DFT-PBEsol run on Ti in Fm-3m finished: volume = 17 Å³ per atom [expt.: Ti (P63/mmc): volume 17.64 Å³/atom (diffraction)]
DFT-PBEsol run on L11 PtCu in R-3m finished: lattice constant a = 2.698 Å, lattice constant c = 12.75 Å, density = 16.02 g/cm³, mean distance to the nearest neighbour = 2.635 Å [expt.: a = 2.7, c = 12.9 Å (L1_1 (rhombohedral, ordered)); PtCu (hongshiite, R-3m): density 15.63 g/cm³]
DFT-r2SCAN run on B2 RuAl in Pm-3m, -2.25% biaxial strain in the (111) plane finished: volume = 13 Å³ per atom [expt.: unstrained RuAl (Pm-3m): volume 13.39 Å³/atom (diffraction)]
PET-OMAD-S (machine-learned potential) run on TiV2B6 in R-3m finished: transverse speed of sound in a polycrystal = 6.787 km/s, elastic Debye temperature = 1115 K